- La<sub>2</sub>PbI<sub>2</sub> (R-3m), ultrathin sheet, 1 layer: r2SCAN+D3(BJ) electron affinity (EA) 4.0 eV
- ordered Sn<sub>0.25</sub>Ge<sub>0.75</sub>Se<sub>0.75</sub>Te<sub>0.25</sub> (R3m), (11-20) slab, 4.0 Å film: LDA (remark: doubtful: it includes the strain energy of another functional's geometry) surface energy per unit area 0.4 J/m²
- MgScTa (Fmm2): PBEsol atomic volume 20 Å³ per atom
- Ta<sub>2</sub>Nb<sub>2</sub>MoP<sub>5</sub> (P-6m2), neutral Ta self-interstitial, 30-atom cell, from the pure elements: optB88-vdW (remark: doubtful: it includes the strain energy of another functional's geometry) energy of formation 7.3 eV
- Au<sub>3</sub>Sn<sub>2</sub>Bi (P2<sub>1</sub>/m), (010) slab, 6.3 Å film: PBEsol vacuum work function 4.5 eV
- ordered WSe<sub>1.5</sub>Te<sub>0.5</sub> (P2/m): LDA atomic volume 21 Å³ per atom
- Mg<sub>8</sub>Ag<sub>2</sub>In (Imm2), (010) slab, 21.3 Å film: r2SCAN+D3(BJ) calculated E<sub>g</sub> 0.0 eV
- plutonium monotelluride (Fm-3m), substitutional Y impurity at the Pu site, 1 in 16: PBEsol cell parameter a 6.167 Å, doped-site bond distance d<sub>avg</sub>, averaged over the 6 nearest neighbours 3.071 Å, ΔV<sub>atom</sub>/V<sub>atom</sub> -0.249 %
- Ta<sub>3</sub>B<sub>2</sub> (P4/mbm), substitutional Hf impurity at the Ta site (12-fold site), 1 in 24: vdW-DF3-opt1 (remark: doubtful: the average over energy may be far from the value at the Fermi level itself, and can even change the other way) DOS within ~0.4 eV of E<sub>F</sub> 0.317 states/eV per atom
- Lu4Zr3O12 (P-1), Hf substituting for Zr (site 2 of 2), 1 in 6: r²SCAN cell parameter a 6.261 Å, lattice parameter b 6.283 Å, cell length c 6.435 Å, doped-site bond distance d<sub>avg</sub>, averaged over the 6 nearest neighbours 2.106 Å, ΔV<sub>atom</sub>/V<sub>atom</sub> -0.155 %
- MgIrGe (P4/nmm), (001) surface, 12.3 Å film: HSE06 (remark: doubtful: it includes the strain energy of another functional's geometry) surface energy per unit area 0.9 J/m²
- Cs2KCrBr6 (Fm-3m), (110) surface, 15.7 Å film: PBEsol calculated E<sub>g</sub> 1.2 eV
- Ta<sub>2</sub>TiFe<sub>3</sub>As<sub>3</sub> (Amm2): PET-OMat-S (machine-learned potential) bulk modulus K 189 GPa
- Be2Zr (Cmmm): LDA DOS within ~0.4 eV of E<sub>F</sub> 0.737 states/eV per atom
- NbCo<sub>3</sub>, thin (0001)-oriented layer, about 14 Å thick: HSEsol calculated E<sub>g</sub> 0.0 eV
- Mn<sub>2</sub>ZrGe<sub>2</sub>, thin (100)-oriented layer, about 8 Å thick (on the ordered crystal's own axes), with Ni for the outermost Mn: PBEsol net magnetization 0.4 μB per atom
- SrRhBi (P21/m), (010) surface, 9.0 Å film: r2SCAN+SOC DOS within ~0.2 eV of E<sub>F</sub> 0.584 states/eV per atom
- RhCoHgAl (F-43m): PBEsol calculated E<sub>g</sub> 0.0 eV
- Au3Cu2Ge (P4/mmm), (110) surface, 8.8 Å film: SCAN+rVV10 vacuum work function 5.1 eV
- germanium(IV) sulfide (Fdd2), substitutional Si impurity at the S site (site 2 of 3), 1 in 24: HSE06 calculated maximum gap around the Fermi energy 2.695 eV, calculated gap between the highest occupied and lowest unoccupied levels 2.695 eV [measured: undoped GeS2 (phase not stated): band gap 3.4 eV]
- LaRhZn<sub>11</sub> (P-1), neutral Zn vacancy defect (next to 2 La, 1 Rh and 9 Zn), 26-atom cell, from the pure elements: r2SCAN+SOC (remark: doubtful: it includes the strain energy of another functional's geometry) energy of formation 1.0 eV
- AuCoO<sub>2</sub> (R-3m), (11-20) slab, 10.0 Å film: PBEsol highest spin moment of any atom 1.574 μ_B
- calcium copper oxychloride (I4/mmm), (100) slab, 5.7 Å film: HSEsol calculated E<sub>g</sub> 0.0 eV [measured: bulk Ca2CuO2Cl2 (I4/mmm): band gap 2.0 eV (single crystal, 77 K, scanning tunnelling spectroscopy)]
- ZrMoN<sub>2</sub> (R-3), neutral Zr vacancy defect (site 2 of 2), 48-atom cell: HSE06 DOS within ~0.4 eV of E<sub>F</sub> 0.267 states/eV per atom
- Ni<sub>5</sub>AuCo<sub>2</sub> (I4/mmm): HSE06 DOS within ~0.4 eV of E<sub>F</sub> 0.288 states/eV per atom, spin polarization near E<sub>F</sub> -31.31 %, highest spin moment of any atom 2.201 μ_B
- Sr<sub>2</sub>CaCu<sub>2</sub> (P4/mbm), neutral Cu vacancy defect, 30-atom cell: r2SCAN+D3(BJ)-ATM DOS within ~0.4 eV of E<sub>F</sub> 0.655 states/eV per atom
- TaMo (C2/m), (010) slab, 6.8 Å film: HSE06 calculated E<sub>g</sub> 0.0 eV
- TaAsTe (Immm): PBEsol DOS within ~0.2 eV of E<sub>F</sub> 0.517 states/eV per atom
- Zr4Mo4CN7 (Pm), neutral Mo vacancy (site 3 of 4), 32-atom cell: HLE17 DOS within ~0.4 eV of E<sub>F</sub> 0.397 states/eV per atom
- LaYGa2Al2 (P-3m1), (11-20) surface, 4.3 Å film: PET-MAD-S 1.6 (machine-learned potential) surface energy per unit area 1.3 J/m²
- GaB<sub>2</sub>P<sub>3</sub> (Cm), substitutional As impurity at the P site (site 2 of 6), 1 in 12: r²SCAN cell parameter a 17.88 Å, lattice parameter b 3.407 Å, cell length c 5.725 Å, doped-site bond distance d<sub>avg</sub>, averaged over the 4 nearest neighbours 2.162 Å, ΔV<sub>atom</sub>/V<sub>atom</sub> 1.188 %
- CdHg<sub>2</sub>SeTe<sub>2</sub> (Imm2): Stillinger-Weber (force field) (remark: without LO-TO splitting) highest Γ-point phonon frequency 228 cm^-1